Compound & Symmetry & Case & Theory & Remark & Result & lab value \\
\hline
cubic USi$_3$ & Pm-3m & - & MS2 & - & volume 15.7 Å³/atom & volume = 16.44 Å³/atom (diffraction) \\
skutterudite CoAs$_3$ & - & - & revTPSS & - & bulk modulus 123 GPa & bulk modulus = 101 GPa (skutterudite) \\
monoclinic CsLaP$_4$O$_{12}$ & P2$_1$ & on the r2SCAN structure & DD-r²SCANH with spin-orbit coupling & - & calculated band gap 9.70 eV & - \\
trigonal Cs$_3$Sb$_2$Br$_9$ & P-3m1 & - & BLYP & - & energy of formation -1.23 eV/atom & - \\
α-CdSO4 & - & - & BEEF-vdW, with its ensemble's spread & - & energy of formation -1.34 eV/atom & formation enthalpy = -933.2 kJ/mol (powder, standard thermochemical table) \\
hexagonal Sc$_2$Al & P6$_3$/mmc & - & PBE+D3 & - & lattice constant a 4.834 Å; lattice constant c 6.062 Å & a = 4.888, c = 6.166 Å (Ni2In type, powder, X-ray diffraction) \\
CdCl2-type NiCl$_2$ & - & - & BLYP & it relaxed far from the starting structure & energy of formation -0.70 eV/atom & formation enthalpy = -305.33 kJ/mol, or -1.0549 eV/atom (298.15 K) \\
body-centered cubic Mo & - & - & revTPSS & - & longitudinal speed of sound 6.66 km/s; transverse speed of sound 3.57 km/s; Debye temperature 476 K & longitudinal speed of sound = 6300 m/s (typical value), transverse speed of sound = 3.41 km/s (bcc, at 2.25 MHz), Debye temperature = 380 K (approximate value) \\